## Y3PbC in Pm-3m
revPBE results
DOS within ~0.2 eV of EF: 0.484 states/eV per atom

## ordered W3Ga0.5Al0.5 in Pm-3
PET-MAD-S 1.6 (machine-learned potential) results
mean atomic volume: 15.4 Å^3/atom

## ordered ZnSe0.8Te0.2 in I-4m2
PBE0 results
calculated Eg^dir: 2.821 eV

## ordered Sc0.8In0.2N in Immm, +1.2% uniaxial strain along [001]
r2SCAN results
lattice parameter a: 3.215 angstrom
b-axis lattice constant: 4.527 angstrom
c-axis length: 16.22 angstrom
mass density: 5.131 g/cm^3
nearest-neighbor distance averaged over all atoms: 2.249 angstrom
minimum first-shell distance around N: 2.229 angstrom

## Pb2NbRuO6 in P4/mmm
PBE results
mean atomic volume: 13.1 Å^3/atom

## ordered Sn0.5Ge0.5 in R3m, -0.8% biaxial strain in the (0001) plane
PBEsol results
mean atomic volume: 28.4 Å^3/atom

## CdSnSiGeO7 in P1, +1.2% uniaxial strain along [010]
PBEsol results
calculated Eg^dir: 2.438 eV

## ScHf2Nb in Pmm2
SevenNet-0 (machine-learned potential) results
remark: doubtful: it relaxed to a cell whose proportions differ from the given one's by over 8%
mean atomic volume: 21.6 Å^3/atom

## defect chalcopyrite cadmium indium telluride, +0.8% uniaxial strain along [001]
LDA results
mean atomic volume: 32.9 Å^3/atom
lab value: unstrained CdIn2Te4 (I-4): volume = 34.10 Å³/atom (diffraction)

## ordered Mg0.5Cd0.5Se in P63mc, on the lattice of MgZnSe2
PBE results
remark: without LO-TO splitting
highest Γ-point phonon frequency: 345 cm-1

## zinc metasilicate (ZnSiO3) in C2/m, -2.25% uniaxial strain along [010], other dimensions held
AM05 results
electron band mass: 0.35 m₀

## Fe3Co7 in Amm2, -2% biaxial strain in the (001) plane
EAM (force field) results
mean atomic volume: 11.0 Å^3/atom

## ordered GaP0.5As0.5 in P3m1, P3m1 order with 17% unlike pairs
PET-MAD-S 1.6 (machine-learned potential) results
ΔEf: -0.47 eV per atom

## CrMoCN in P3m1, -2% biaxial strain in the (0001) plane
PBEsol results
calculated electronic band gap: 0.00 eV

## Si7C9 in Pmm2, at 1.5 GPa
rVV10 results
DOS within ~0.4 eV of EF: 0.071 states/eV per atom

## Zr2NCl in P-6m2, -1.2% biaxial strain in the (0001) plane
LDA results
DOS within ~0.2 eV of EF: 0.341 states/eV per atom
mean Fermi speed: 4.156 10⁵ m/s